First-principles data

DFT (PBEsol) predicts that Ga2B3P5 (Imm2, No. 44) (remark: without LO-TO splitting) has a highest-frequency Γ mode without LO–TO splitting of 729 cm^-1.
GFN1-xTB (tight binding) gives W3SSe5 (P3m1) (remark: without LO-TO splitting) a highest-frequency Γ mode without LO–TO splitting of 372 cm^-1.
r2SCAN meta-GGA gives Sr2PbO4 (P21/m, No. 11) (remark: without LO-TO splitting) a highest-frequency Γ mode without LO–TO splitting of 644 cm^-1.
DFT (PBEsol) gives LiNi2P2 (I4/mmm, No. 139) (+4.5% biaxial strain in (001), no Poisson relaxation) (remark: without LO-TO splitting) a highest-frequency Γ mode without LO–TO splitting of 397 cm^-1.
In the lab, TeO2 (P43212) shows a highest zone-centre phonon of 786 cm⁻¹ (single crystal, 85 K, Raman scattering). rVV10 predicts that TeO2 (Pmc21, No. 26) (remark: without LO-TO splitting) has a highest-frequency Γ mode without LO–TO splitting of 731 cm^-1.
PET-OMat-S (machine-learned potential) predicts that HfZr2VN4 (P2/m, No. 10) (remark: without LO-TO splitting) has a highest-frequency Γ mode without LO–TO splitting of 579 cm^-1.
PET-OMat-S (machine-learned potential) gives NaLuTe2 (P-3m1, No. 164) (remark: without LO-TO splitting) a highest-frequency Γ mode without LO–TO splitting of 167 cm^-1.
DFT (PBEsol) predicts that PdV2O6 (C2/m, No. 12) (remark: without LO-TO splitting) has a highest-frequency Γ mode without LO–TO splitting of 982 cm^-1.